Computed values

B2NP (space group I-42d), -1.2% biaxial strain in the (001) plane
functional: HSE06+BSE
BSE refractive index at 589 nm: 2.748

BeGa2SiN4 (space group I-42m), on the lattice of BeAl2SiN4
functional: HSE06+BSE
BSE refractive index at 589 nm: 2.290

GeO2 (space group Ibam), at 6 GPa
functional: HSE06+BSE
BSE refractive index at 589 nm: 1.859
expt.: GeO2 (amorphous) at ambient pressure: refractive index 1.571

Mg3ZnO4 (space group Pmmm), -2.4% biaxial strain in the (001) plane
functional: HSE06+BSE
BSE refractive index at 589 nm: 1.900

LaPbSbO6 (space group P312), +2% biaxial strain in the (11-20) plane, other dimensions held
functional: HSE06+BSE
BSE refractive index at 589 nm: 2.125

Ba3HfZr2O9 (space group P-3m1), +3.38% shear strain between [0001] and [11-20]
functional: G0W0+BSE
BSE refractive index at 589 nm: 2.200

w-BN
functional: HSE06+BSE
BSE refractive index at 589 nm: 2.132
expt.: BN (phase not stated): refractive index 2.117 (at 589 nm, 4-coordinate polymorph)

BeTe (space group P-3m1)
functional: HSE06+BSE
BSE refractive index at 589 nm: 2.881
expt.: BeTe (F-43m): refractive index 2.65 (at 589 nm)

CsLiZnSe2 (space group I-4m2)
functional: HSE06+BSE
BSE refractive index at 589 nm: 2.552

MgTe (space group R-3m), +1% uniaxial strain along [11-20]
functional: HSE06+BSE
BSE refractive index at 589 nm: 2.636

orthorhombic-II ZrO2
functional: HSE06+BSE
BSE refractive index at 589 nm: 2.456
expt.: ZrO2 (phase not stated): refractive index 2.2 (mean index)

CsRbLa2O4 (space group P-6m2), +3% biaxial strain in the (0001) plane, other dimensions held
functional: HSE06+BSE
BSE refractive index at 589 nm: 2.058

Ga3BN4 (space group P-43m)
functional: HSE06+BSE
BSE refractive index at 589 nm: 2.366

Cd2Zr3O8 (space group C2/m), -1.6% uniaxial strain along [001]
functional: HSE06+BSE
BSE refractive index at 589 nm: 2.176

Ge2N2O (space group Cmc21)
functional: HSE06+BSE
BSE refractive index at 589 nm: 2.105
expt.: Ge2N2O (phase not stated): refractive index 1.8 (film, GeO2 layer nitrided by long ammonia anneal)

hexagonal Y2O3 (space group P-3m1), +1.6% biaxial strain in the (0001) plane
functional: HSE06+BSE
BSE refractive index at 589 nm: 2.173
expt.: unstrained Y2O3 (Ia-3): refractive index 1.892 (electronic long-wavelength limit, extrapolated from dispersion)

Cs3RbBr4 (space group Cmmm), +3% uniaxial strain along [001]
functional: HSE06+BSE
BSE refractive index at 589 nm: 1.778

GaAl2N3 (space group I-4m2)
functional: HSE06+BSE
BSE refractive index at 589 nm: 2.308
expt.: GaAl2N3 (alloy, P63mc): refractive index 2.211 (film, along c, prism coupling at 632.8 nm)

HfZrGe2O8 (space group I-4m2), -1.5% biaxial strain in the (100) plane
functional: HSE06+BSE
BSE refractive index at 589 nm: 2.069

Mg3CdSe4 (space group P-43m)
functional: HSE06+BSE
BSE refractive index at 589 nm: 2.559

CsHO (space group Cmc21)
functional: HSE06+BSE
BSE refractive index at 589 nm: 1.808

zinc-blende MgSe (space group F-43m), -1.2% biaxial strain in the (001) plane
functional: HSE06+BSE
BSE refractive index at 589 nm: 2.433
expt.: unstrained MgSe (phase not stated): refractive index 2.48 (at 589 nm)

spinel Si3N4, +1.5% uniaxial strain along [111]
functional: HSE06+BSE
BSE refractive index at 589 nm: 2.274
expt.: unstrained Si3N4 (amorphous, noncrystalline): refractive index 2.022 (at 619.9 nm)

8H-SiC (space group P63mc), -1.5% uniaxial strain along [0001]
functional: HSE06+BSE
BSE refractive index at 589 nm: 2.718
expt.: unstrained SiC (phase not stated): refractive index 2.68 (average index)

Rb2InScS4 (space group P-3m1)
functional: HSE06+BSE
BSE refractive index at 589 nm: 2.551

GaAlB2N4 (space group Cm), -2.4% biaxial strain in the (100) plane
functional: HSE06+BSE
BSE refractive index at 589 nm: 2.285

ScGa2AlO6 (space group R-3)
functional: G0W0+BSE
BSE refractive index at 589 nm: 1.945

spinel CdAl2O4 (space group Fd-3m), +4.5% shear strain between [110] and [001]
functional: G0W0+BSE
BSE refractive index at 589 nm: 1.882

SrGa4O7 (space group C2/c), -0.75% uniaxial strain along [010]
functional: HSE06+BSE
BSE refractive index at 589 nm: 1.834

CsLuO2 (space group P63/mmc), on the lattice of RbLuO2
functional: HSE06+BSE
BSE refractive index at 589 nm: 2.069

Gd2S3-type Sc2O3 (space group Pnma)
functional: HSE06+BSE
BSE refractive index at 589 nm: 2.256
expt.: Sc2O3 (Ia-3): refractive index 1.88 (at 550 nm)

LuSbO4 (space group P21/c)
functional: HSE06+BSE
BSE refractive index at 589 nm: 2.020